Calculated properties

Sn5Si3 [P-43m] by LDA => shear modulus (Hill average) 38.84 GPa, Young's modulus (Hill average) 95.97 GPa, elastic constant C11 98.66 GPa, elastic constant C12 41.33 GPa, elastic constant C44 47.60 GPa, Poisson's ratio (Hill average) 0.235
BiSbSe₃ [No. 160] by PBE+D3(BJ) => shear modulus (Hill average) 25.32 GPa, Young's modulus (Hill average) 62.88 GPa, elastic constant C11 89.98 GPa, elastic constant C12 24.54 GPa, elastic constant C13 25.69 GPa, elastic constant C33 48.37 GPa
dhcp Pd by GFN1-xTB (tight binding) => shear modulus (Hill average) 13.02 GPa, Young's modulus (Hill average) 37.94 GPa, elastic constant C11 164.5 GPa, elastic constant C12 149.0 GPa, elastic constant C13 130.5 GPa, elastic constant C33 185.6 GPa [experiment: Pd (Fm-3m): shear modulus = 48 GPa (polycrystal, 298 K), Young's modulus = 117 GPa (99.5% purity)]
YSc₂In₂N₅ [No. 166] by MACE-MPA-0+D3(BJ) (machine-learned potential) => shear modulus (Hill average) 107.2 GPa, Young's modulus (Hill average) 267.4 GPa, elastic constant C11 361.9 GPa, elastic constant C12 117.8 GPa, elastic constant C13 94.72 GPa, elastic constant C33 268.0 GPa
MoNbN [No. 156] by MACE-MPA-0 (machine-learned potential) => shear modulus (Hill average) 31.82 GPa, Young's modulus (Hill average) 91.68 GPa, elastic constant C11 364.2 GPa, elastic constant C12 158.8 GPa, elastic constant C13 220.6 GPa, elastic constant C33 401.1 GPa
bcc Sb by MACE-MPA-0 (machine-learned potential) => shear modulus (Hill average) 11.74 GPa, Young's modulus (Hill average) 33.21 GPa, energy relative to the R-3m structure 234.8 meV/atom [experiment: Sb (R-3m): shear modulus = 20.6 GPa; Sb (rhombohedral, R-3m): Young's modulus = 78 GPa]
Ga4Al2SbAs5 [P3m1] by MACE-MPA-0 (machine-learned potential) => shear modulus (Hill average) 30.39 GPa, Young's modulus (Hill average) 78.90 GPa, elastic constant C11 106.8 GPa, elastic constant C12 48.66 GPa, elastic constant C13 35.22 GPa, elastic constant C33 135.4 GPa
Mn3NiCu2Al6 [P2/m] by SevenNet-0 (machine-learned potential) => shear modulus (Hill average) 41.90 GPa, Young's modulus (Hill average) 111.4 GPa, Poisson's ratio (Hill average) 0.330, longitudinal speed of sound in a polycrystal 5.479 km/s, transverse speed of sound in a polycrystal 2.763 km/s, elastic Debye temperature 393.1 K
TaNbN2 [C2] by PET-MAD-S 1.6 (machine-learned potential) => shear modulus (Hill average) 171.9 GPa, Young's modulus (Hill average) 425.5 GPa, Poisson's ratio (Hill average) 0.237, longitudinal speed of sound in a polycrystal 6.761 km/s, transverse speed of sound in a polycrystal 3.967 km/s, elastic Debye temperature 580.5 K
TiLi₂Al [No. 225] by PET-OMat-S (machine-learned potential) => shear modulus (Hill average) 39.16 GPa, Young's modulus (Hill average) 94.10 GPa, elastic constant C11 75.44 GPa, elastic constant C12 41.08 GPa, elastic constant C44 67.31 GPa, Poisson's ratio (Hill average) 0.202
YSc2InN4 [P4/mmm] by MACE-MPA-0 (machine-learned potential) => shear modulus (Hill average) 125.2 GPa, Young's modulus (Hill average) 305.4 GPa, elastic constant C11 357.8 GPa, elastic constant C12 73.20 GPa, elastic constant C13 107.8 GPa, elastic constant C33 337.5 GPa
MgGeN₂ [No. 156] by PET-OMat-S+D3(BJ) (machine-learned potential) => shear modulus (Hill average) 72.94 GPa, Young's modulus (Hill average) 185.1 GPa, elastic constant C11 240.4 GPa, elastic constant C12 95.14 GPa, elastic constant C13 57.72 GPa, elastic constant C33 299.2 GPa
CdAs₂O₆ [No. 162], lattice parameters set to MnAs₂O₆ values by PBE => shear modulus (Hill average) 73.99 GPa, Young's modulus (Hill average) 194.8 GPa, elastic constant C11 363.1 GPa, elastic constant C12 167.7 GPa, elastic constant C13 104.8 GPa
MnZn₂S₃ [No. 119] by MACE-MPA-0 (machine-learned potential) => shear modulus (Hill average) 22.08 GPa, Young's modulus (Hill average) 59.52 GPa, highest zone-centre vibration of the computed cell 308.8 cm⁻¹, Poisson's ratio (Hill average) 0.348, longitudinal speed of sound in a polycrystal 5.014 km/s, transverse speed of sound in a polycrystal 2.423 km/s
Al₂PAs [No. 156] by GFN1-xTB (tight binding) => shear modulus (Hill average) 32.97 GPa, Young's modulus (Hill average) 85.22 GPa, elastic constant C11 116.7 GPa, elastic constant C12 51.74 GPa, elastic constant C13 35.47 GPa, elastic constant C33 137.2 GPa
Ag₆InSn [No. 123] by PET-OMat-S (machine-learned potential) => shear modulus (Hill average) 13.14 GPa, Young's modulus (Hill average) 37.22 GPa, elastic constant C11 81.35 GPa, elastic constant C12 70.52 GPa, elastic constant C13 71.18 GPa, elastic constant C33 81.83 GPa
wurtzite CdSe [No. 186] by LDA => shear modulus (Hill average) 14.73 GPa, Young's modulus (Hill average) 40.90 GPa, energy relative to the zinc blende structure 2.02 meV/atom [experiment: shear modulus = 15.29 GPa (polycrystal, 295 K, from pulse-echo speeds of sound), Young's modulus = 50 GPa]
B1 SiC by GFN1-xTB (tight binding) => shear modulus (Hill average) 203.2 GPa, Young's modulus (Hill average) 475.1 GPa, elastic constant C11 448.3 GPa, elastic constant C12 135.0 GPa, elastic constant C44 241.8 GPa [experiment: SiC (phase not stated): Young's modulus = 400 GPa (whisker); SiC (α, P63mc): shear modulus = 197 GPa]
Sn₅Si [No. 164] by r2SCAN => shear modulus (Hill average) 28.43 GPa, Young's modulus (Hill average) 71.14 GPa, elastic constant C11 91.35 GPa, elastic constant C12 28.46 GPa, elastic constant C13 22.70 GPa, elastic constant C33 98.36 GPa
MgHgSeTe [No. 25], lattice parameters set to CdHgSeTe values by PBE => shear modulus (Hill average) 13.75 GPa, Young's modulus (Hill average) 36.00 GPa, Poisson's ratio (Hill average) 0.309, longitudinal speed of sound in a polycrystal 3.046 km/s, transverse speed of sound in a polycrystal 1.601 km/s
Co₂CuAl₂ [No. 160] by EAM (force field) => shear modulus (Hill average) 34.99 GPa, Young's modulus (Hill average) 92.26 GPa, elastic constant C11 135.3 GPa, elastic constant C12 59.65 GPa, elastic constant C13 53.07 GPa, elastic constant C33 161.2 GPa
BeZn₄S₅ [No. 119] by PET-OMAD-S (machine-learned potential) => shear modulus (Hill average) 38.19 GPa, Young's modulus (Hill average) 98.69 GPa, elastic constant C11 137.3 GPa, elastic constant C12 34.15 GPa, elastic constant C13 63.42 GPa, elastic constant C33 115.3 GPa
TaGaSi [No. 153] by PET-OMat-S (machine-learned potential) => shear modulus (Hill average) 87.33 GPa, Young's modulus (Hill average) 218.8 GPa, elastic constant C11 261.4 GPa, elastic constant C12 53.94 GPa, elastic constant C13 92.13 GPa, elastic constant C33 355.5 GPa
Hg₄Se₃Te [No. 156] by r2SCAN => shear modulus (Hill average) 12.81 GPa, Young's modulus (Hill average) 35.20 GPa, elastic constant C11 64.25 GPa, elastic constant C12 41.38 GPa, elastic constant C13 32.56 GPa, elastic constant C33 77.39 GPa
Zn₄C₃ [No. 166] by PET-OMAD-S (machine-learned potential) => shear modulus (Hill average) 22.29 GPa, Young's modulus (Hill average) 63.26 GPa, elastic constant C11 187.3 GPa, elastic constant C12 114.2 GPa, elastic constant C13 102.4 GPa, elastic constant C33 164.8 GPa
CuAu-type InGaP₂ by PBEsol => shear modulus (Hill average) 40.45 GPa, Young's modulus (Hill average) 102.8 GPa, elastic constant C11 135.7 GPa, elastic constant C12 30.15 GPa, elastic constant C13 56.43 GPa
diamond cubic Si, pressurized to 1.5 GPa by PET-OMAD-S (machine-learned potential) => shear modulus (Hill average) 50.78 GPa, Young's modulus (Hill average) 129.2 GPa, elastic constant C11 143.7 GPa, elastic constant C12 69.73 GPa, elastic constant C44 62.82 GPa, Poisson's ratio (Hill average) 0.272 [experiment: Si (Fd-3m) at ambient pressure: shear modulus = 66.2 GPa, Young's modulus = 160 GPa (roughly), Poisson's ratio = 0.279; Si (cubic, Fd-3m) at ambient pressure: C44 = 79.6 GPa (single crystal, 298 K); Si (diamond, Fd-3m) at ambient pressure: C11 = 165.64 GPa (single crystal), C12 = 63.9 GPa (300 K)]
Ga₃PAsSb [No. 156] by PBE (remark: doubtful) => shear modulus (Hill average) 36.83 GPa, Young's modulus (Hill average) 90.94 GPa, elastic constant C11 110.5 GPa, elastic constant C12 33.05 GPa, elastic constant C13 25.91 GPa, elastic constant C33 123.1 GPa
Ga2PAs [Cm] by GFN1-xTB (tight binding) => shear modulus (Hill average) 33.04 GPa, Young's modulus (Hill average) 84.32 GPa, Poisson's ratio (Hill average) 0.276, Vickers hardness (empirical estimate) 4.989 GPa, longitudinal speed of sound in a polycrystal 4.930 km/s, transverse speed of sound in a polycrystal 2.741 km/s
Sr₂InMnO₅F [No. 47] by PBEsol (remark: not the ground state) => shear modulus (Hill average) 71.88 GPa, Young's modulus (Hill average) 183.7 GPa, largest spin moment on one atom 2.353 μB, Poisson's ratio (Hill average) 0.278, longitudinal speed of sound in a polycrystal 6.358 km/s, transverse speed of sound in a polycrystal 3.527 km/s
anti-Ruddlesden-Popper Ca₄P₂O by PET-OMat-S (machine-learned potential) => shear modulus (Hill average) 44.30 GPa, Young's modulus (Hill average) 107.5 GPa, elastic constant C11 134.4 GPa, elastic constant C12 24.90 GPa, elastic constant C13 30.68 GPa, elastic constant C33 120.2 GPa
Na₃CaLuSe₄ [No. 215] by SevenNet-l3i5 (machine-learned potential) => shear modulus (Hill average) 11.23 GPa, Young's modulus (Hill average) 30.07 GPa, elastic constant C11 46.11 GPa, elastic constant C12 23.47 GPa, elastic constant C44 11.17 GPa, Poisson's ratio (Hill average) 0.338